SbBiTeSe2 (space group No. 8) | vdW-DF3-opt2 | hole effective mass (harmonic mean over directions) 0.174 mₑ
In3Ga2Sb5 (space group No. 8) | PBEsol | incompressibility 46 GPa
MgZn4HgO6 (space group No. 5) | LDA | formation enthalpy -1.50 eV per atom
CaSbO2Cl (space group P21/m), +2% biaxial strain in the (001) plane, other dimensions held | r2SCAN | nearest-neighbor distance averaged over all atoms 2.236 Å | minimum distance from O to its nearest neighbors 1.962 Å | maximum first-shell bond length around oxygen 2.212 Å
Ag2Al2STeSe2 (space group No. 5), -1% equibiaxial strain in (001) | PET-OMAD-S (machine-learned potential) | strain energy per atom 1.135 meV/atom | mean in-plane stress (negative in compression) -0.729 GPa
CaOF (space group No. 12) | HSE06 | calculated energy gap 5.67 eV
rock-salt potassium bromide (space group No. 225) | PET-OMAD-S (machine-learned potential) | longitudinal sound velocity v_l (polycrystalline) 3.001 km s⁻¹ | transverse acoustic velocity v_T in polycrystalline form 1.670 km s⁻¹ | θ_D from elastic constants 169.1 K; vs experiment: longitudinal speed of sound = 3.051 km/s (rock salt, single crystal, 300 K, Hill average of single-crystal constants, ultrasonic pulse), transverse speed of sound = 1.7 km/s (at 298 K), Debye temperature = 174 K (calorimetric, limit T to 0 K)
1T-silicon ditelluride, -1.2% equibiaxial strain in (0001) | LDA | strain energy per atom 3.166 meV/atom | mean in-plane stress (negative in compression) -1.661 GPa
CdPbSn2Te4 (space group No. 10), using the MgPbSn2Te4 cell parameters | PBEsol | minimum optical phonon frequency ω_min at the Γ point (imaginary modes negative) 25.89 cm^-1
AgAuCuSbSe4 (space group No. 82) | HSE06 | formation enthalpy -0.14 eV per atom
Cd3HgS2Se2 (space group R3m) | Stillinger-Weber (force field) | cell volume per atom 26.3 A^3/atom
VWCN (space group No. 156) | PBEsol | DOS within ~0.2 eV of E_F 0.222 states/eV per atom | Fermi-surface average of v_F 2.739 10⁵ m/s | Hill shear modulus 270.2 GPa | VRH Young's modulus 651.5 GPa | C11 689.5 GPa | C12 220.7 GPa
Mg2Zn3S4Se (space group No. 119) | r2SCAN (remark: without LO-TO splitting) | highest optical phonon frequency at Γ 401 cm^-1
TiPdAu (space group No. 107), -1.5% equibiaxial strain in (110) | PBEsol (remark: without LO-TO splitting) | highest optical phonon frequency at Γ 232 cm^-1
Ta2Co (space group No. 140) | HSEsol | calculated energy gap 0.00 eV; vs experiment: band gap = 0 eV (C16, a metal, no gap)
YZrCu2Ga2 (space group No. 187) | PBEsol | DOS within ~0.2 eV of E_F 0.761 states/eV per atom | Hill shear modulus 59.47 GPa | VRH Young's modulus 150.2 GPa | C11 213.2 GPa | C12 64.28 GPa | C13 73.13 GPa
aluminium arsenate (space group No. 109) | HSE06 | electron effective mass 0.35 mₑ
TiPt2O6 (space group No. 162) | PBEsol | formation enthalpy -1.37 eV per atom
Ti2AuZn (space group No. 139) | HSE06 | cell volume per atom 16.0 A^3/atom
Hg4SSe2Te (space group No. 160) | Stillinger-Weber (force field) | incompressibility 51 GPa
HfZrMoZn (space group No. 99) | PBEsol | DOS within ~0.2 eV of E_F 0.865 states/eV per atom | Fermi-surface average of v_F 3.765 10⁵ m/s | Hill shear modulus 44.00 GPa | VRH Young's modulus 118.8 GPa | C11 212.8 GPa | C12 115.2 GPa
BaWO4 (space group P21/m) | TASK | calculated energy gap 3.31 eV
MgSnO3 (space group P21/m), +1.5% biaxial strain in the (001) plane | rVV10 (remark: without LO-TO splitting) | highest optical phonon frequency at Γ 697 cm^-1
ZrPtSe2Te2 (space group P3m1) | SCAN+rVV10 | DOS within ~0.2 eV of E_F 0.182 states/eV per atom